crystal; space group; case; theory; result; measured
α-Ga4GeO8; C2/m, #12; at p = 3 GPa; DFT-PBE; "lattice constant a 12.27 angstrom; b-axis length 3.039 angstrom; length of lattice vector c 9.492 angstrom; crystal density 5.505 g/cm^3; mean nearest-neighbour (NN) spacing 1.867 angstrom; minimum first-shell distance around Ga 1.836 angstrom"; Ga4GeO8 (C2/m): a = 12.169, b = 3.005, c = 9.414 Å (diffraction, on the paper's own axes)
tin germanide (SnGe5); C2/m, #12; (001) in-plane biaxial strain of +0.5%; DFT-PBE; "lattice constant a 13.93 angstrom; b-axis length 4.206 angstrom; length of lattice vector c 11.79 angstrom; crystal density 5.126 g/cm^3; mean nearest-neighbour (NN) spacing 2.524 angstrom; minimum first-shell distance around Sn 2.650 angstrom"; -
hafnium tungsten oxide (HfWO5); Pm, #6; (100) in-plane biaxial strain of +2%; DFT-PBE; "lattice constant a 3.890 angstrom; b-axis length 3.902 angstrom; length of lattice vector c 6.793 angstrom; crystal density 7.272 g/cm^3; mean nearest-neighbour (NN) spacing 1.917 angstrom; minimum first-shell distance around W 1.801 angstrom"; -
Sc2O2S; P63/mmc, #194; -; DFT-PBEsol; "lattice constant a 3.509 angstrom; length of lattice vector c 12.46 angstrom; crystal density 3.849 g/cm^3; mean nearest-neighbour (NN) spacing 2.212 angstrom; minimum first-shell distance around Sc 2.091 angstrom; maximum distance from Sc to its first-shell neighbors 2.151 angstrom"; a = 3.527 Å (hexagonal)
chromium tantalum oxide (CrTaO4); I41md, #109; (110) in-plane biaxial strain of +2.4%; DFT-PBEsol; "lattice constant a 6.560 angstrom; length of lattice vector c 6.112 angstrom; crystal density 7.509 g/cm^3; mean nearest-neighbour (NN) spacing 1.957 angstrom; minimum first-shell distance around Ta 1.935 angstrom; maximum distance from Ta to its first-shell neighbors 2.049 angstrom"; -
tin zinc arsenide (Sn3Zn3As4); P-42m, #111; at p = 0.5 GPa; DFT-PBE; "lattice constant a 6.431 angstrom; length of lattice vector c 6.358 angstrom; crystal density 5.380 g/cm^3; mean nearest-neighbour (NN) spacing 2.702 angstrom; minimum first-shell distance around Zn 2.581 angstrom; maximum distance from Zn to its first-shell neighbors 2.630 angstrom"; -
SnSi2C3; P3m1, #156; -; DFT-PBE; "lattice constant a 3.264 angstrom; length of lattice vector c 16.12 angstrom; crystal density 4.709 g/cm^3; mean nearest-neighbour (NN) spacing 1.931 angstrom"; -
barium zirconium titanium oxide (Ba2ZrTiO6); Fm-3m, #225; -; DFT-PBEsol; "lattice constant a 8.166 angstrom; crystal density 6.217 g/cm^3; mean nearest-neighbour (NN) spacing 2.175 angstrom"; -
Ti-Ag-Cu compound Ti2AgCu3; P3m1, #156; -; DFT (r2SCAN); "lattice constant a 2.731 angstrom; length of lattice vector c 13.34 angstrom; crystal density 7.597 g/cm^3; mean nearest-neighbour (NN) spacing 2.655 angstrom"; -
ordered Ta1.5Nb1.5Ge; R32, #155; -; DFT-PBEsol; "lattice constant a 7.227 angstrom; length of lattice vector c 8.852 angstrom; crystal density 12.03 g/cm^3; mean nearest-neighbour (NN) spacing 2.629 angstrom; minimum first-shell distance around Nb 2.555 angstrom; maximum distance from Nb to its first-shell neighbors 3.141 angstrom"; -
strontium zinc osmium oxide (SrZnOsO4); I4mm, #107; at p = 6 GPa; DFT-PBEsol; "lattice constant a 3.748 angstrom; length of lattice vector c 12.29 angstrom; crystal density 7.835 g/cm^3; mean nearest-neighbour (NN) spacing 1.959 angstrom; minimum first-shell distance around O 1.874 angstrom; maximum distance from O to its first-shell neighbors 2.127 angstrom"; -
scandium aluminum phosphide (Sc2AlP3); P-6m2, #187; at p = 5 GPa; DFT (r2SCAN); "lattice constant a 3.621 angstrom; length of lattice vector c 9.251 angstrom; crystal density 3.316 g/cm^3; mean nearest-neighbour (NN) spacing 2.584 angstrom; minimum first-shell distance around Al 2.546 angstrom; maximum distance from Al to its first-shell neighbors 2.546 angstrom"; -
Ga4TeSe2S; P3m1; -; PBE+D3(BJ); "lattice constant a 3.819 angstrom; length of lattice vector c 15.87 angstrom; crystal density 4.942 g/cm^3; mean nearest-neighbour (NN) spacing 2.474 angstrom; minimum first-shell distance around S 2.420 angstrom; maximum distance from S to its first-shell neighbors 2.420 angstrom"; -
In3AlP3As; Amm2, #38; at p = 2 GPa; DFT-PBE; "lattice constant a 3.826 angstrom; b-axis length 10.89 angstrom; length of lattice vector c 7.737 angstrom; crystal density 5.556 g/cm^3; mean nearest-neighbour (NN) spacing 2.634 angstrom; minimum first-shell distance around Al 2.549 angstrom"; -
indium iron gallium oxide (InFe2GaO6); P-3m1, #164; spin-unpolarized; DFT-PBEsol; "lattice constant a 3.152 angstrom; length of lattice vector c 11.94 angstrom; crystal density 6.342 g/cm^3; mean nearest-neighbour (NN) spacing 1.923 angstrom"; -
copper zinc sulfide (CuZnS2); Pmc21, #26; -; DFT-PBE; "lattice constant a 3.727 angstrom; b-axis length 6.505 angstrom; length of lattice vector c 6.268 angstrom; crystal density 4.219 g/cm^3; mean nearest-neighbour (NN) spacing 2.290 angstrom; minimum first-shell distance around S 2.271 angstrom"; -